Calculated properties

Q: What does AM05 give for LuWO4 (space group P2/c)?
A: The density of states within about 0.4 eV of the Fermi level is 0.435 states/eV per atom.

Q: What does HSE06 hybrid DFT give for Cu1 Lu1 O2 (space group R3̄m, rhombohedral) ((101̄0) biaxial strain, ε = +2%)?
A: The lowest optical phonon at the zone centre (negative if imaginary) is 111.6 cm⁻¹.

Task: estimate the r2SCAN meta-GGA result for Al2 As5 B2 Ga1 (space group Imm2, orthorhombic).
Answer: computed smallest direct gap 0.669 eV

Q: What does r²SCAN+D3(BJ)-ATM give for anti-CdI2-type Ti2O (space group P-3m1) (+1% uniaxial strain along [1-100])?
A: The density of states within about 0.2 eV of the Fermi level is 0.319 states/eV per atom, the mean Fermi velocity is 4.251 10⁵ m/s, the energy relative to the unstrained cell is 1.080 meV/atom and the uniaxial stress, positive in tension is 2.964 GPa.

Q: What does DFT (PBEsol) give for As4 B3 In1 (space group R3m, rhombohedral) (at p = 10 GPa) (remark: without LO-TO splitting)?
A: The highest zone-center phonon frequency is 738 cm-1.

Q: What does r2SCAN meta-GGA give for Rb2AuCuSe2 (space group C2/m) (+2% uniaxial strain along [001], other dimensions held)?
A: The mean distance to the nearest neighbour is 2.714 Å, the shortest distance from Rb to its first shell of neighbours is 3.495 Å and the longest distance from Rb to its first shell of neighbours is 3.751 Å.

Task: estimate the MACE-MPA-0 (machine-learned potential) result for As1 Ga4 P2 Sb1 (space group P3m1, trigonal).
Answer: volume 23.7 Å³/atom

Q: What does PET-OMAD-S (machine-learned potential) give for Al3 Ge2 Sc3 Zn1 (space group P6̄2m, hexagonal)?
A: The elastic constant C44 is 59.38 GPa, the Poisson's ratio (Hill average) is 0.366, the longitudinal speed of sound in a polycrystal is 5.151 km/s, the transverse speed of sound in a polycrystal is 2.366 km/s and the elastic Debye temperature is 307.1 K.

Q: What does DFT (PBEsol) give for VNi6Bi (space group P4/mmm) (-3% biaxial strain in the (001) plane)?
A: The density of states within about 0.2 eV of the Fermi level is 0.779 states/eV per atom, the energy relative to the unstrained cell is 18.95 meV/atom and the mean in-plane stress, positive in tension is -9.168 GPa.

Task: estimate the r2SCAN meta-GGA result for Mg2Cd2S3Se (space group R3m).
Answer: mean electron effective mass 0.20 m_e

Task: estimate the HSE06 hybrid DFT result for C1 Ti1 V1 (space group P3m1, trigonal) (1/1 superlattice).
Answer: computed band gap 0.00 eV

Task: estimate the rev-vdW-DF2 result for MgY3O (space group Pm-3m) (remark: without LO-TO splitting).
Answer: highest zone-center phonon frequency 368 cm-1

Q: What does MVS give for MgHgPb2P4 (space group I-4)?
A: The computed smallest direct gap is 0.681 eV.

Q: What does r²SCAN+D3(BJ) give for Cu2VTeS3 (space group Cm) (+0.75% biaxial strain in the (001) plane)?
A: The lattice constant a is 7.592 Å, the lattice constant b is 7.908 Å, the lattice constant c is 5.122 Å, the density is 4.353 g/cm³, the mean distance to the nearest neighbour is 2.244 Å and the shortest distance from Te to its first shell of neighbours is 2.543 Å.

Q: What does DFT (PBEsol) give for Be3 S5 Se1 Zn3 (space group P3m1, trigonal)?
A: The volume is 17.1 Å³/atom.

Q: What does DFT (PBEsol) give for Ni5 Ta1 (space group F4̄3m, cubic) (+1.2% strain applied along the [111] axis) (remark: without LO-TO splitting)?
A: The highest zone-center phonon frequency is 463 cm-1.

Task: estimate the r2SCAN meta-GGA result for Nb8AsP7 (space group Cmm2) (remark: without LO-TO splitting).
Answer: highest zone-center phonon frequency 392 cm-1

Q: What does PET-MAD-S 1.6 (machine-learned potential) give for Cu1 Ir1 Sr1 Zn1 (space group R3m, rhombohedral) (-1% strain applied along the [11̄00] axis)?
A: The volume is 21.0 Å³/atom.

Task: estimate the DFT-LDA result for monoclinic HfO2 (space group P21/c) (+1.5% shear strain between [100] and [010]).
Answer: computed smallest direct gap 4.048 eV
Experiment gives unstrained HfO2 (monoclinic, P21/c) a smallest direct gap of 5.61 eV (powder, 300 K, diffuse reflectance).

Task: estimate the DFT (PBEsol) result for layered hexagonal MgMoN₂ (under uniaxial strain of +2% in the [0001] direction, other dimensions fixed).
Answer: computed band gap 0.85 eV

Q: What does revTPSS give for B2 NiAl (space group Pm3̄m, cubic)?
A: The density of states within about 0.2 eV of the Fermi level is 0.413 states/eV per atom and the mean Fermi velocity is 6.995 10⁵ m/s.

Task: estimate the r2SCAN meta-GGA result for I4 Na1 Rb2 Tl1 (space group P2/m, monoclinic) (remark: without LO-TO splitting).
Answer: highest zone-center phonon frequency 109 cm-1

Q: What does r2SCAN meta-GGA give for In4Al2As3Sb3 (space group P3m1)?
A: The lowest optical phonon at the zone centre (negative if imaginary) is 26.68 cm⁻¹.

Q: What does HSE06 hybrid DFT give for Cu2 S4 Ti1 Zn1 (space group I4̄2m, tetragonal)?
A: The computed band gap is 1.64 eV.

Task: estimate the DFT (PBEsol) result for ordered In₀.₅Ga₀.₅N (space group P4̄m2, tetragonal) ((100) biaxial strain, ε = +2%).
Answer: volume 13.7 Å³/atom

Task: estimate the PET-OMat-S+D3(BJ) (machine-learned potential) result for Ca1 O8 Re2 (space group P3̄m1, trigonal).
Answer: lowest optical phonon at the zone centre (negative if imaginary) 68.71 cm⁻¹

Q: What does DFT (PBEsol) give for MgHg2Te3 (space group Imm2) (at 6 GPa) (remark: without LO-TO splitting)?
A: The highest zone-center phonon frequency is 307 cm-1.

Q: What does HSE06 hybrid DFT give for B1 Os1 (space group I4₁md, tetragonal)?
A: The density of states within about 0.2 eV of the Fermi level is 0.389 states/eV per atom and the mean Fermi velocity is 5.181 10⁵ m/s.

Q: What does HSE06 hybrid DFT give for Sc4HfAg (space group P4/mmm)?
A: The computed band gap is 0.00 eV.

Q: What does MS-B86bl give for Au1 Cu3 Zn4 (space group P4/mmm, tetragonal) (cell parameters taken from Pt₃AuZn₄)?
A: The density of states within about 0.2 eV of the Fermi level is 0.274 states/eV per atom.

Task: estimate the HSE06 hybrid DFT result for Ga2BP3 (space group P3m1) (-1.2% uniaxial strain along [0001]).
Answer: computed smallest direct gap 1.672 eV

Task: estimate the DFT (PBEsol) result for Ag1 Al1 Te2 (space group Pmn2₁, orthorhombic).
Answer: volume 30.1 Å³/atom
Experiment gives Ag1 Al1 Te2 (I-42d) a volume of 29.31 Å³/atom (diffraction).